Calculations on BaFCl [P4/nmm, #129] ((001) biaxial strain, ε$_∥$ = +2.25%, ε$_⊥$ = 0) with DFT (PBEsol) (remark: doubtful) yield an E$_{strain}$ of 6.038 meV/atom.
With PET-MAD-S 1.6 (machine-learned potential), we obtain for Pb₄SSeTe₂ [Pmm2, no. 25] ((001) biaxial strain, ε = +1.6%) an atomic volume of 32 Å³/atom.
Calculations on hcp titanium with rev-vdW-DF2 yield an atomic volume of 17 Å³/atom. As measured, it has a volume of 17.64 Å³/atom (diffraction).
With WC, we obtain for Mo2N [I41/amd] an electronic DOS in a window of about ±0.2 eV centered on the Fermi energy of 0.664 states/eV per atom.
With BLYP, we obtain for Ba$_2$InNbO$_6$ (barium indium niobate) [Fm$\bar{3}$m, #225] a calculated electronic band gap of 3.4 eV.
With DFT (PBEsol), we obtain for NiCdSn$_8$ intermetallic [C222, #21] a lattice parameter a of 6.545 Å, a b of 11.37 Å, a c-axis length of 6.558 Å, a density ρ of 7.627 g/cc and a mean nearest-neighbour distance of 2.719 Å.
With TASK, we obtain for silver lithium scandium chloride (Ag$_2$LiScCl$_6$) [Fm$\bar{3}$m, #225] a direction-averaged hole mass m$_h$ (harmonic mean) of 1.390 m_e.
With DFT (PBEsol), we obtain for CaBaF$_2$Cl$_2$ [R$\bar{3}$m, #166] (remark: doubtful: it includes the strain energy of another functional's geometry) a heat of formation of -2.9 eV atom⁻¹.